First-principles data

intermetallic Ta7Mo [P4/mmm] (+2% biaxial strain in the (001) plane) was studied in r²SCAN, where its volume equals 18.0 Å³ per atom.
Within PET-OMat-S (machine-learned potential), intermetallic YAg4Ga [Cmmm] is found to have a volume of 20.2 Å³ per atom.
Mg2InSbO6 [R3] (+1% uniaxial strain along [0001]) was studied in GGA-PBEsol, where its volume equals 11.3 Å³ per atom.
ordered Rb0.5Na2.5As [Immm] was studied in PET-OMat-S (machine-learned potential), where its volume equals 32.8 Å³ per atom.
SC16 GaAs [Pa-3] (-3% uniaxial strain along [111]) was studied in N12, where its volume equals 20.3 Å³ per atom. In the lab, unstrained GaAs (F-43m) shows a volume of 22.59 Å³/atom (diffraction).
CoNiSi [P63/mmc] was studied in r²SCAN, where its volume equals 10.5 Å³ per atom.
Within PET-MAD-S 1.6 (machine-learned potential), intermetallic Ta6FeAlGa [P-6] (+0.5% uniaxial strain along [0001]) is found to have a volume of 16.5 Å³ per atom.
Within r²SCAN+rVV10, TiPt2S3Se3 [R3] is found to have a volume of 21.0 Å³ per atom.
Sr2CdZnO2S2 [P3m1] was studied in GGA-PBEsol, where its volume equals 19.9 Å³ per atom.
Within revM06, Cs2TlAlCl6 [Fm-3m] is found to have a volume of 31.2 Å³ per atom.
Rb3AgH4 [Imm2] was studied in r²SCAN, where its volume equals 22.0 Å³ per atom.
Within HSE, W2Ti [Cmcm] is found to have a volume of 15.8 Å³ per atom.